{"formula": "N1 Ta1 Ti1", "sg": "P3m1", "xc": "DFT-r2SCAN", "density of states within about 0.2 eV of the Fermi level [states/eV per atom]": 0.255, "mean Fermi velocity [10⁵ m/s]": 4.165}
{"formula": "hcp Y", "sg": "P63/mmc", "case": "at 1.5 GPa", "xc": "DFT-PBEsol", "density of states within about 0.2 eV of the Fermi level [states/eV per atom]": 1.915, "mean Fermi velocity [10⁵ m/s]": 2.664, "Drude plasma energy (mean over directions) [eV]": 4.307, "Drude plasma energy (in the basal plane) [eV]": 3.636, "Drude plasma energy (along c) [eV]": 5.404, "resistivity times mean free path, ρλ (mean over directions) [10⁻¹⁶ Ω m²]": 9.288}
{"formula": "1T-PdTe2", "case": "+1.2% (0001) biaxial strain", "xc": "DFT-PBEsol", "lowest optical phonon at the zone centre (negative if imaginary) [cm⁻¹]": 77.33, "resistivity from phonons at 300 K (in the basal plane) [μΩ cm]": 17.28, "resistivity from phonons at 300 K (along c) [μΩ cm]": 21.68, "electron-phonon coupling constant λ": 0.514, "electrons' mean free path at 300 K [nm]": 7.902, "expt.": "unstrained PdTe2 (CdI2 type, P-3m1): resistivity = 60 μΩ cm (ceramic, 300 K, electrical resistivity); unstrained PdTe2 (CdI2-type trigonal, P-3m1): resistivity = 36.8 μΩ cm (single crystal, in the basal plane, 300 K, four-probe resistivity); unstrained PdTe2 (P-3m1): electron–phonon coupling constant = 0.572 (by McMillan's formula, McMillan equation)"}
{"formula": "rhombohedral Sb", "sg": "R-3m", "case": "+1% (0001) biaxial strain", "xc": "DFT-PBEsol", "lowest optical phonon at the zone centre (negative if imaginary) [cm⁻¹]": 83.97}
{"formula": "B2 ScAg", "sg": "Pm-3m", "case": "+3% uniaxial strain along [001]", "xc": "DFT-PBEsol", "remark": "without LO-TO splitting", "highest zone-center phonon frequency [cm⁻¹]": 167}
{"formula": "rock salt AgCl", "xc": "DFT-PBEsol", "shear modulus (Hill average) [GPa]": 7.74, "Young's modulus (Hill average) [GPa]": 22.23, "elastic constant C11 [GPa]": 78.25, "elastic constant C12 [GPa]": 46.80, "elastic constant C44 [GPa]": 4.61, "Poisson's ratio (Hill average)": 0.435, "expt.": "shear modulus = 7.94 GPa (rock salt, 295 K, Hill average of single-crystal elastic constants, ultrasonic pulse), Young's modulus = 20 GPa, C11 = 60.1 GPa (single crystal, 293 K, ultrasonic), C12 = 39.08 GPa (single crystal, 20 K, ultrasonic), C44 = 6.25 GPa (NaCl structure, single crystal, 298 K), Poisson's ratio = 0.41 (cerargyrite)"}
{"formula": "Ti2AlC MAX phase", "sg": "P63/mmc", "case": "+1.5% biaxial strain in the (0001) plane", "xc": "DFT-PBEsol", "density of states within about 0.2 eV of the Fermi level [states/eV per atom]": 0.327, "energy relative to the unstrained cell [meV/atom]": 6.611, "mean in-plane stress, positive in tension [GPa]": 5.066}
{"formula": "L12 TiPd3", "sg": "Pm-3m", "case": "+0.8% uniaxial strain parallel to [001]", "xc": "vdW-DF-cx", "volume [Å³ per atom]": 14.5, "expt.": "unstrained TiPd3 (Pm-3m): volume = 13.94 Å³/atom (diffraction)"}
{"formula": "LaSi2Ge2", "sg": "P-3m1", "xc": "DFT-r2SCAN", "formation energy [eV per atom]": -0.24}
{"formula": "half-Heusler TiNiSn", "xc": "DFT-PBEsol", "hole mass (harmonic mean over directions) [m_e]": 0.924, "shear modulus (Hill average) [GPa]": 74.02, "Young's modulus (Hill average) [GPa]": 188.3, "elastic constant C11 [GPa]": 243.5, "elastic constant C12 [GPa]": 84.90, "elastic constant C44 [GPa]": 70.68, "expt.": "shear modulus = 67.5 GPa (half-Heusler, isotropic polycrystal, printed as c44, RUS), Young's modulus = 171.6 GPa (half-Heusler, polycrystal, RUS)"}
{"formula": "C1 Nb2 Zr1", "sg": "P63/mmc", "case": "using the TiNb2C cell parameters", "xc": "MS2", "density of states within about 0.2 eV of the Fermi level [states/eV per atom]": 0.841}
{"formula": "Ag", "sg": "Fm-3m", "case": "at 4.5 GPa", "xc": "MEAM (force field)", "volume [Å³ per atom]": 16.3, "expt.": "Ag (Fm-3m) at ambient pressure: volume = 16.87 Å³/atom (diffraction)"}